The Cu_Ir defect in Ba6IrPt2 (R-3) (1 in 4) was studied in DFT (PBEsol), where its density of states within about 0.4 eV of the Fermi level equals 0.667 states/eV per atom.
Within DFT (PBEsol), the Sc_Y defect in BaY2S3 (P-3m1) (1 in 8) is found to have a density of states within about 0.4 eV of the Fermi level of 0.381 states/eV per atom.
Within DFT (PBEsol), L12 Ni3Sn (Pm-3m) is found to have a density of states within about 0.4 eV of the Fermi level of 0.849 states/eV per atom.
Within optB88-vdW, Au5Cu3 (Cmmm) is found to have a density of states within about 0.4 eV of the Fermi level of 0.278 states/eV per atom.
Within HSE06 hybrid DFT, the Zn_Al defect in Sr3ZrAl2O9 (P-3m1) (1 in 4) is found to have a density of states within about 0.4 eV of the Fermi level of 0.452 states/eV per atom.
Zn substituting for Ga (4-fold site) in Y2PdGa2 (C2/m) (12.5% Zn) was studied in r2SCAN meta-GGA, where its density of states within about 0.4 eV of the Fermi level equals 0.655 states/eV per atom.
The Al_Si defect (next to 3 Hf, 1 Si and 5 Ti) in Hf2Ti3Si4 (P2_1/c) (12.5% Al) was studied in DFT (PBEsol), where its density of states within about 0.4 eV of the Fermi level equals 0.653 states/eV per atom.
Within DFT (PBEsol), Sc4HfNi5 (P4/mmm) is found to have a density of states within about 0.4 eV of the Fermi level of 0.748 states/eV per atom.
Ni2TlSe2 (I4/mmm) was studied in DFT (PBEsol), where its density of states within about 0.4 eV of the Fermi level equals 0.953 states/eV per atom.
Within DFT-LDA, Ni substituting for Pd in B2 MnPd (Pm-3m) (1 in 16) is found to have a density of states within about 0.4 eV of the Fermi level of 0.744 states/eV per atom, a net spin moment of the cell of 0.003 μB and a largest spin moment on one atom of 3.588 μB.
LaNi8P2 (C2/m) was studied in HSE06 hybrid DFT, where its density of states within about 0.4 eV of the Fermi level equals 0.429 states/eV per atom.
Pd3NiSe4 (P4_2/m) was studied in HSE06 hybrid DFT (remark: doubtful: the average over energy may be far from the value at the Fermi level itself, and can even change the other way), where its density of states within about 0.4 eV of the Fermi level equals 0.050 states/eV per atom.
The Nb_Hf defect (13-fold site) in Hf4RhZn (P4/mmm) (1 in 16) was studied in HSE06 hybrid DFT, where its density of states within about 0.4 eV of the Fermi level equals 0.479 states/eV per atom.
Within DFT-LDA, the P_N defect in Mo3N2 (R-3m) (1 in 14) is found to have a density of states within about 0.4 eV of the Fermi level of 0.546 states/eV per atom.
Within LAK, Zr3Nb2Sn3 (P6_3/mcm) is found to have a density of states within about 0.4 eV of the Fermi level of 0.602 states/eV per atom.
The Ag_Pd defect (15-fold site) in V3Pd4 (Cmmm) (1 in 16) was studied in DFT (PBEsol), where its density of states within about 0.4 eV of the Fermi level equals 0.857 states/eV per atom.
AgAl2Te4 (P-42m) was studied in optB88-vdW, where its density of states within about 0.4 eV of the Fermi level equals 0.419 states/eV per atom.
The In_Ga defect in SrCaPdGa (C2) (1 in 7) was studied in MS-PBEl, where its density of states within about 0.4 eV of the Fermi level equals 0.608 states/eV per atom.
Within DFT (PBEsol), the Ru_Al^× defect in Y3RuAl3Sn2 (P31m) (27-atom cell) is found to have a density of states within about 0.4 eV of the Fermi level of 0.493 states/eV per atom.
A neutral palladium antisite on the uranium site in hexagonal Al3 Pd2 U1 (P6/mmm, No. 191) (supercell size: 36 atoms) was studied in DFT (PBEsol) (remark: not the ground state), where its density of states within about 0.4 eV of the Fermi level equals 1.206 states/eV per atom, its spin polarisation near the Fermi level equals 58.78 %, its net spin moment of the cell equals 11.09 μB and its largest spin moment on one atom equals 2.033 μB.
Within r2SCAN meta-GGA, IrGe4 (P3_121) is found to have a density of states within about 0.4 eV of the Fermi level of 0.213 states/eV per atom.
Heusler NbCo2Al (Fm-3m) was studied in DFT (PBEsol), where its density of states within about 0.4 eV of the Fermi level equals 0.529 states/eV per atom, its spin polarisation near the Fermi level equals 12.16 %, its largest spin moment on one atom equals 0.994 μB, its magnetocrystalline anisotropy (positive for an easy axis) equals 0.000 meV/atom, its magnetocrystalline anisotropy per volume (positive for an easy axis) equals 0.000 MJ/m³ and its orbital moment of the most magnetic element equals 0.034 μB. Experiment gives it an ordered moment of 0.67 μB (for Co).
Within HSE06 hybrid DFT, the Pt_Y^× defect in Y2PtPd5 (Pbam) (32-atom cell) is found to have a density of states within about 0.4 eV of the Fermi level of 0.397 states/eV per atom.
Within DFT (PBEsol), the W_Mo defect in Zr6MoAg (C2/m) (1 in 4) is found to have a density of states within about 0.4 eV of the Fermi level of 1.052 states/eV per atom.
NiSi2 (Fm-3m) was studied in DFT (PBEsol), where its density of states within about 0.4 eV of the Fermi level equals 0.276 states/eV per atom.
Within HISS, the Zr_V^× defect in Zr3V2C5 (C2/m) (30-atom cell) is found to have a density of states within about 0.4 eV of the Fermi level of 0.242 states/eV per atom.
The Pd_Cr defect in rock-salt CrN (1 in 16) was studied in MS1 (remark: not the ground state), where its density of states within about 0.4 eV of the Fermi level equals 0.456 states/eV per atom, its spin polarisation near the Fermi level equals 59.90 % and its largest spin moment on one atom equals 2.748 μB.
Within mTASK, LaCr2P2 (I4/mmm) is found to have a density of states within about 0.4 eV of the Fermi level of 0.510 states/eV per atom, a spin polarisation near the Fermi level of -24.55 % and a largest spin moment on one atom of 2.801 μB.
A neutral Mo vacancy (next to 6 S) in Mo2V2S5Te3 (P3m1) (36-atom cell) was studied in rVV10, where its density of states within about 0.4 eV of the Fermi level equals 0.527 states/eV per atom, its spin polarisation near the Fermi level equals -15.49 %, its net spin moment of the cell equals 4.681 μB and its largest spin moment on one atom equals 0.742 μB.
RuZnO4 (P2/c) was studied in DFT (PBEsol), where its density of states within about 0.4 eV of the Fermi level equals 0.632 states/eV per atom.
A neutral Se-on-Pt antisite (site 2 of 2) in TiPt4Se10 (P-3m1) (45-atom cell) was studied in r2SCAN meta-GGA, where its density of states within about 0.4 eV of the Fermi level equals 0.221 states/eV per atom.
Within r2SCAN meta-GGA, a neutral W-on-Ti antisite in TiW2 (I4/mmm) (27-atom cell) is found to have a density of states within about 0.4 eV of the Fermi level of 0.869 states/eV per atom.